[optB88-vdW] CoNiSi₄ in R3̄m, Pt_Ni, 1 in 4: D(E) averaged from about 0.4 eV below to about 0.4 eV above E_F = 0.204 states/eV per atom
[r²SCAN+rVV10] ordered AlSe₀.₇₅S₀.₂₅ in R3m, Ga_Al (site 1 of 4), 1 in 16: calculated largest energy gap near the Fermi level = 1.417 eV, calculated E_gap (HOMO-LUMO) = 1.417 eV
[r²SCAN] Ru₂Cu₃Al₅ in C2/m, (100) surface, 6.1 Å film: vacuum work function = 4.59 eV
[LDA] ordered Ba₀.₅Sr₀.₅Hf₀.₂₅Zr₀.₇₅O₃ in P4mm (remark: doubtful): directionally averaged hole effective mass (harmonic mean) = 1.204 m_e
[rVV10] SnCuO₂ in P4mm, sheet, 1 layer: average nearest-neighbor distance ⟨d_NN⟩ = 2.037 Å, geometric thickness (center to center of the outermost atoms) = 1.579 Å, lattice constant a = 3.847 Å
[r²SCAN+rVV10] MgO in Fm-3m (remark: doubtful: it includes the strain energy of another functional's geometry): ΔE_f = -3.09 eV per atom; vs experiment: formation enthalpy = -601 kJ/mol (cubic)
[PBE+D4] InAg3 in I4/mmm, (100) surface, 6.3 Å film (remark: doubtful: the k-mesh, or the interpolation on it, may be too coarse): D(E) averaged from about 0.2 eV below to about 0.2 eV above E_F = 0.267 states/eV per atom
[PET-OMat-S (machine-learned potential)] tetrataenite (NiFe), (110) surface, 10.5 Å film: surface energy = 2.49 J m⁻²
[GGA-PBE] AuCu3 in R-3m, (11-20) surface, 4.0 Å film (remark: doubtful: the k-mesh, or the interpolation on it, may be too coarse): vacuum work function = 4.34 eV
[GGA-PBEsol] rock-salt LaAs in Fm-3m, neutral O interstitial, 32-atom cell, La-rich (remark: doubtful: it includes the strain energy of another functional's geometry): formation energy E_f = -2.51 eV
[GGA-PBE] Sc₂SeTe₂, Te_Se× in a sheet, 35-atom cell: geometric thickness (center to center of the outermost atoms) = 6.767 Å, average outward relaxation of the first-neighbor shell around the defect = 0.103 Å, maximum change in position of a host atom = 0.104 Å
[r²SCAN] In3BNP3 in Amm2: calculated band gap E_g = 0.00 eV
[GGA-PBEsol] Sn₃SeTe₂ in P3̄m1, (101̄0) surface, 3.8 Å film: vacuum work function = 4.37 eV
[SevenNet-l3i5 (machine-learned potential)] orthorhombic TaNi₃, (100) surface, 8.4 Å film: surface energy = 1.60 J m⁻²
[HSE] corundum-type In₂O₃: calculated band gap E_g = 2.43 eV; vs experiment: band gap = 3.0 eV (corundum type, approximate)
[MACE-MPA-0 (machine-learned potential)] Ti₂NCl in P3̄m1 (remark: doubtful: it relaxed to a cell whose proportions differ from the given one's by over 8%): lowest optical-branch frequency at the BZ center (negative for an imaginary mode) = 111.0 1/cm
[SevenNet-l3i5 (machine-learned potential)] YAl₃F₁₂ in Im3̄m: ΔE_f = -3.67 eV per atom
[GGA-PBE] ordered Cd₀.₅Zn₀.₅S in P3m1, (112̄0) surface, 5.9 Å film: surface energy = 0.32 J m⁻²
[GGA-PBEsol] SrN₂ in I4/mmm: D(E) averaged from about 0.4 eV below to about 0.4 eV above E_F = 0.517 states/eV per atom
[SevenNet-0+D3(BJ) (machine-learned potential)] delta-GaSe in P6₃mc: volume = 24.8 Å³ per atom; vs experiment: volume = 24.41 Å³/atom (diffraction)
[GGA-PBEsol] KSb₂ in Fd3̄m, v_K×, 24-atom cell (remark: doubtful: the k-mesh, or the interpolation on it, may be too coarse): D(E) averaged from about 0.4 eV below to about 0.4 eV above E_F = 0.279 states/eV per atom
[LDA] ordered W₀.₂₅Mo₀.₇₅N in P6̄m2, Nᵢ×, 32-atom cell: D(E) averaged from about 0.4 eV below to about 0.4 eV above E_F = 0.360 states/eV per atom
[r²SCAN] NaLaTi2O6 in Cmmm: ΔE_f = -3.31 eV per atom
[revPBE] CuAl2-type AgIn₂, (101) surface, 10.8 Å film (remark: doubtful): D(E) averaged from about 0.2 eV below to about 0.2 eV above E_F = 0.387 states/eV per atom
[GGA-PBEsol] CoCuSi₄ in R3̄m, (112̄0) surface, 7.7 Å film: vacuum work function = 4.65 eV
[HSEsol] Y₂ScAlO₆, (11-20) film, about 8 Å thick, with S for the outermost O: ionization potential (IP) = 7.97 eV
[HSE] GeSb₂Se₂Te₂ in R3m, sheet, 1 layer (remark: doubtful: the step to a band edge, which was taken from another method's bands, may not hold here): calculated band gap E_g = 0.43 eV
[GGA-PBE] SnPbPCl in P2/m: K_0 = 41 GPa
[RPBE] Co₃Cu in Pm3̄m: volume = 11.5 Å³ per atom
[PET-OMat-S (machine-learned potential)] ordered AlP₀.₂₅As₀.₅Sb₀.₂₅ in Pm, v_As× (site 2 of 2), 32-atom cell, from the pure elements: formation energy E_f = 3.01 eV
[SCAN] CaFCl in P6₃/mmc, Hᵢ×, 24-atom cell: M_tot per cell = 1 μB, largest single-site spin moment (m_max) = 0.351 μB
[PBE+SOC] zinc-blende CdO, (110) surface, 5.4 Å film: ionization potential (IP) = 5.27 eV